We ran TM on Hf₂ZrTi₃N₆ [C2/m] and found that its volume is 10.6 Å³/atom. When GaAlIn₂N₄ [Pc] is calculated with r2SCAN+D3(BJ)-ATM, the highest zone-centre vibration of the computed cell is 713.6 cm⁻¹. We ran PBEsol+DMFT on MnPd₃O₆ [Cmmm] and found that its largest lasting moment of a d shell in the paramagnet is 4.780 μB and its largest instantaneous moment of a d shell is 4.803 μB. When Al4P3N [R3m] is calculated with HSE, the calculated band gap is 1.22 eV. We ran MACE-MPA-0 (machine-learned potential) on LaZnPO [R3̄m] and found that its elastic constant C44 is 46.34 GPa, its Poisson's ratio (Hill average) is 0.297, its longitudinal speed of sound in a polycrystal is 5.482 km/s, its transverse speed of sound in a polycrystal is 2.943 km/s and its elastic Debye temperature is 369.1 K. When Ti₄Ru [I4/m] is calculated with r²SCAN, the density of states within about 0.2 eV of the Fermi level is 1.255 states/eV per atom. We ran r²SCAN on Na₂TlInBr₄ [P2/m] (remark: doubtful) and found that its mean electron mass is 0.57 m_e. We ran r²SCAN on Ba₂CdTeO₆ [R3̄] (+1.2% biaxial strain in the (0001) plane) (remark: without LO-TO splitting) and found that its top optical phonon is 709 cm-1. When unstrained Ba2CdTeO6 (Fm-3m) is measured, the highest zone-centre phonon is 745 cm⁻¹ (powder, Raman). When Sr₂AuSb [Fm3̄m] is calculated with PET-OMAD-S (machine-learned potential), the energy of formation is -0.91 eV/atom. When PbSi₈C [R3m] is calculated with BEEF-vdW, the volume is 20.1 Å³/atom. We ran r²SCAN on chalcopyrite BeSiN₂ [I4̄2d] (at 2.5 GPa) and found that its lattice constant a is 4.039 Å, its lattice constant c is 8.095 Å, its density is 3.276 g/cm³, its mean distance to the nearest neighbour is 1.744 Å, its shortest distance from Si to its first shell of neighbours is 1.737 Å and its longest distance from Si to its first shell of neighbours is 1.737 Å. Measurements on BeSiN2 (wurtzite, P63mc) at ambient pressure find a density of 3.24 g/cm³ (X-ray density). We ran PET-OMAD-S+D3(BJ) (machine-learned potential) on BaSr₂CaSe₄ [P2/m] (-3% uniaxial strain along [100]) and found that its lowest optical phonon at the zone centre (negative if imaginary) is 57.61 cm⁻¹. When Hf₂Mn₂Al₃ [P6/mmm] is calculated with r2SCAN+rVV10 (remark: not the ground state), the net moment is 0.87 μB/atom. We ran HISS on ThSi2-type YSi2 [I41/amd] and found that its volume is 18.9 Å³/atom. Experimentally, YSi2 (P6/mmm) has a volume of 17.71 Å³/atom (diffraction). When CV₂ [P3̄m1] (+5.4% shear strain between [0001] and [1-100]) is calculated with GFN1-xTB (tight binding) (remark: without LO-TO splitting), the top optical phonon is 431 cm-1. We ran PET-MAD-S 1.6 (machine-learned potential) on GaSi₅ [P3̄m1] (remark: doubtful: it relaxed to a cell whose proportions differ from the given one's by over 8%) and found that its lowest optical phonon at the zone centre (negative if imaginary) is -39.52 cm⁻¹.